DFT (PBEsol) run on PbZrO3 (R-3c) finished: atomic volume = 14.0 Å3/atom; vs experiment: PbZrO3 (Pbam): volume 14.27 Å³/atom (100 K, diffraction)
DFT (PBEsol) run on Ta4Ti5 (I4/mmm) finished: atomic volume = 17.0 Å3/atom
PET-OMAD-S (machine-learned potential) run on Nb5B6 (Cmmm), biaxial ε∥ = -1.6%, (100) plane finished: atomic volume = 10.4 Å3/atom
r²SCAN+D4 run on C34H24O2 (C2/c) finished: atomic volume = 9.5 Å3/atom
r²SCAN+D3(BJ) run on C3HBrTe3 (P2_1/c), under an applied pressure of 4 GPa finished: atomic volume = 19.8 Å3/atom
SevenNet-l3i5 (machine-learned potential) run on alpha-AgGaO2, biaxial ε∥ = +1.5%, (0001) plane finished: atomic volume = 12.9 Å3/atom; vs experiment: unstrained AgGaO2 (Pna21): volume 13.59 Å³/atom (293 K, diffraction)
DFT (LDA) run on Ba4AgP (P2/m) finished: atomic volume = 43.4 Å3/atom
DFT (r2SCAN) run on EuMgBi2 (I4/mmm) finished: atomic volume = 30.6 Å3/atom